- ordered In₀.₅Ga₀.₅N (No. 166), +1.6% biaxial strain parallel to (10-10), zero out-of-plane strain: r2SCAN average nearest-neighbor distance 2.188 Å, smallest first-neighbour distance of indium 2.317 Å, longest In bond length in the first coordination shell 2.335 Å
- 1T-manganese diselenide, under biaxial strain of +1.5% in the (0001) plane: r2SCAN+rVV10 frequency of the lowest Γ-point optical mode (negative values denote imaginary frequencies) 137.8 1/cm
- Ti-Pt-Pd compound TiPt₆Pd (No. 123), under biaxial strain of -1% in the (001) plane: PBEsol (remark: without LO-TO splitting) highest Γ-point phonon frequency 212 1/cm
- Pd-Cd-Cu compound Pd₂CdCu₃ (No. 123): PET-OMat-S (machine-learned potential) frequency of the lowest Γ-point optical mode (negative values denote imaginary frequencies) 92.59 1/cm
- V-Nb-Mn compound VNb₂Mn₃ (No. 123): r2SCAN formation energy per atom -0.01 eV atom⁻¹
- ordered Rb₂S₀.₅Se₀.₅ (No. 123): PBEsol frequency of the lowest Γ-point optical mode (negative values denote imaginary frequencies) 48.10 1/cm, mean electronic dielectric constant ε∞ 3.342, static refractive index n(0) averaged over directions 1.828
- magnesium niobium oxide Mg₃Nb₂O₈ (No. 12): MACE-MPA-0 (machine-learned potential) frequency of the lowest Γ-point optical mode (negative values denote imaginary frequencies) 114.5 1/cm
- Zr₂OS (No. 194): MACE-MPA-0 (machine-learned potential) frequency of the lowest Γ-point optical mode (negative values denote imaginary frequencies) 64.03 1/cm
- CsPdO₆Cl (No. 149): DD-RSH-CAM calculated Eg (direct) 4.885 eV
- L21 TiFe₂Ge, lattice parameters set to TiFe₂Si values: BEEF-vdW (remark: without LO-TO splitting) highest Γ-point phonon frequency 317 1/cm
- PbZn4S4Te (R3m): HSE06 formation energy per atom -0.70 eV atom⁻¹
- ordered Mg₀.₅Cd₀.₅Se₀.₅Te₀.₂₅S₀.₂₅ (No. 1): SevenNet-0+D3(BJ) (machine-learned potential) formation energy per atom -0.87 eV atom⁻¹
- K₄IBrCl₂F₄ (No. 38): TASK calculated energy band gap 2.94 eV
- Ti2PtN (R-3m): PBEsol ab-plane ρ × λ 8.852 10⁻¹⁶ Ω m², (ρλ)_c 41.20 10⁻¹⁶ Ω m², polycrystalline Poisson's ratio ν (Hill average) 0.306, polycrystalline P-wave velocity 6.042 km/s, aggregate shear-wave velocity VS 3.195 km/s, elastic Debye temperature θD 459.3 K
- Ca2CuO2Br (R-3m): PET-OMAD-S+D3(BJ) (machine-learned potential) elastic constant C44 26.56 GPa, polycrystalline Poisson's ratio ν (Hill average) 0.307, polycrystalline P-wave velocity 5.203 km/s, aggregate shear-wave velocity VS 2.743 km/s, elastic Debye temperature θD 348.7 K
- Sr-Mg-Bi compound Sr₂MgBi₂ (No. 36): PET-MAD-S 1.6 (machine-learned potential) bulk modulus B 27 GPa
- Nb3WS8 (C2/m): rVV10 volume 19.4 A^3/atom
- molybdenum mononitride (No. 194), uniaxial ε_[0001] = +1%, ε⊥ = 0: r2SCAN near-Fermi-level density of states (DOS, window half-width ≈ 0.2 eV) 0.356 states/eV per atom, energy relative to the unstrained structure 2.336 meV per atom, σ (uniaxial, tension positive) 7.426 GPa
- WMn2Ga (Fm-3m): PBEsol frequency of the lowest Γ-point optical mode (negative values denote imaginary frequencies) 156.4 1/cm
- Ca-Y-Rh compound CaYRh₂ (No. 225): r2SCAN near-Fermi-level density of states (DOS, window half-width ≈ 0.2 eV) 0.343 states/eV per atom, mean carrier speed at the Fermi energy 8.312 10⁵ m/s, ħω_p (directional average) 5.795 eV, ⟨ρλ⟩ (orientational average) 12.82 10⁻¹⁶ Ω m²
- La-Nb-Al compound LaNbAl₄ (No. 216): rSCAN volume 19.2 A^3/atom
- silica (No. 9), under biaxial strain of -0.8% in the (010) plane: HSE06 calculated Eg (direct) 7.569 eV [experiment: unstrained SiO2 (P42/mnm): optical gap 8.75 eV (single crystal, 290 K, optical absorption threshold)]
- mercury(II) cyanamide (No. 14): HSE06 (remark: doubtful: it includes the strain energy of another functional's geometry) formation energy per atom 0.49 eV atom⁻¹ [experiment: HgCN2 (phase not stated): formation enthalpy 276 kJ/mol (298 K)]
- Mo-Pt-Cu compound MoPt₂Cu (No. 123): PET-OMat-S (machine-learned potential) formation energy per atom -0.29 eV atom⁻¹
- MgBiS₂I (No. 12): PBEsol (remark: doubtful: differences from other cells or methods may come from unequal k-meshes, smearings or other settings) mean electronic dielectric constant ε∞ 8.479
- Ir-Cu-Pt compound Ir₂Cu₂Pt (No. 12): r2SCAN calculated energy band gap 0.00 eV
- SrBi2Sc2O7 (R32): PBEsol frequency of the lowest Γ-point optical mode (negative values denote imaginary frequencies) -45.51 1/cm, mean electronic dielectric constant ε∞ 3.876, static refractive index n(0) averaged over directions 1.969, birefringence Δn (ne − no) -0.145
- potassium sodium silver fluoride K₂NaAgF₆ (No. 225): WC (remark: doubtful: it includes the strain energy of another functional's geometry) formation energy per atom -2.07 eV atom⁻¹
- barium niobium bismuth oxide BaNbBiO₆ (No. 149): PBEsol+U electron effective mass 0.49 m_e
- Pt-Au compound PtAu₃ (No. 12): r2SCAN frequency of the lowest Γ-point optical mode (negative values denote imaginary frequencies) 61.67 1/cm
- lanthanum gallium silicide LaGaSi₂ (No. 164): HSE06 bulk modulus B 77 GPa
- Ba2ZnGe (Amm2), on the lattice of Ba2SnGe: PBEsol near-Fermi-level density of states (DOS, window half-width ≈ 0.2 eV) 0.903 states/eV per atom, mean carrier speed at the Fermi energy 2.077 10⁵ m/s